First-principles data

Task: estimate the DFT (PBE) result for substitutional Ge on the Ga site (GeGa) (site 4 of 4) in B1 Ga2 P3 in Pm, no. 6 (1/8 substitution) (remark: doubtful).
Answer: substitution energy E_sub 1.27 eV

Q: What does r2SCAN meta-GGA give for orthorhombic potassium metaniobate?
A: The a-axis lattice constant is 3.967 Å, the lattice parameter b is 5.714 Å and the unit-cell parameter c is 5.740 Å.
As measured, it has a = 3.973 Å (orthorhombic perovskite, ceramic, 300 K, powder XRD, on the paper's own axes).

Q: What does DFT-LDA give for a (001) film of NiSi (about 8 Å thick)?
A: The DOS within ~0.2 eV of E_F is 0.531 states/eV per atom.

Q: What does vdW-DF-cx give for a sheet of SnSTe in P3m1 (2 layers)?
A: The cleavage energy E_cl is 0.42 J/m^2.